HSE06+D3 run on rhombohedral MoS2 (remark: without LO-TO splitting) finished: highest-frequency Γ mode without LO–TO splitting = 495 cm-1; vs expt.: MoS2 (P63/mmc): highest zone-centre phonon 470 cm⁻¹ (300 K, infrared reflectivity)
SevenNet-0 (machine-learned potential) run on SnBaSb2O8 (P-3m1) finished: Hill shear modulus = 17.35 GPa, isotropic Young's modulus in the Voigt–Reuss–Hill (VRH) scheme = 47.10 GPa, elastic stiffness c11 = 115.5 GPa, elastic stiffness c12 = 64.74 GPa, elastic stiffness c13 = 23.97 GPa, elastic stiffness c33 = 70.90 GPa
MEAM (force field) run on epsilon-Fe, +2.25% [0001]/[1-100] shear strain finished: elastic strain energy = 0.820 meV atom⁻¹, shearing stress (τ) = 0.991 GPa
r2SCAN run on Sr4BaN2O2 (C2/m) (remark: without LO-TO splitting) finished: highest-frequency Γ mode without LO–TO splitting = 445 cm-1
r2SCAN run on Na2SbInTe4 (P2/m) (remark: doubtful: the gap is so narrow that the bands may be crossed or inverted) finished: theoretical band-gap energy = 0.02 eV
OFR2 run on BaSbAsO6 (P312) (remark: doubtful) finished: hole effective mass (harmonic mean over directions) = 3.345 m_0
PBEsol run on intermetallic NbAu5 (P2/m) finished: theoretical band-gap energy = 0.00 eV
r2SCAN run on mercury telluride HgTe (P4_2/mnm) finished: volume = 37.5 Å³/atom; vs expt.: HgTe (F-43m): volume 34.01 Å³/atom (diffraction)
LDA run on intermetallic WNi3Mg2 (P4/mmm) (remark: without LO-TO splitting) finished: highest-frequency Γ mode without LO–TO splitting = 302 cm-1
PET-OMat-S (machine-learned potential) run on Pt2La2SbP (P3m1) finished: lowest zone-center optical phonon frequency (negative if imaginary) = 54.83 cm-1
r2SCAN run on Fr2Mn2BrCl5 (Amm2), +2.4% uniaxial strain along [100] (remark: not the ground state) finished: lowest zone-center optical phonon frequency (negative if imaginary) = 21.07 cm-1
HSE06 run on rubidium lithium sulfide RbLiS (P-6m2) (remark: doubtful: it includes the strain energy of another functional's geometry) finished: formation energy = -1.22 eV atom⁻¹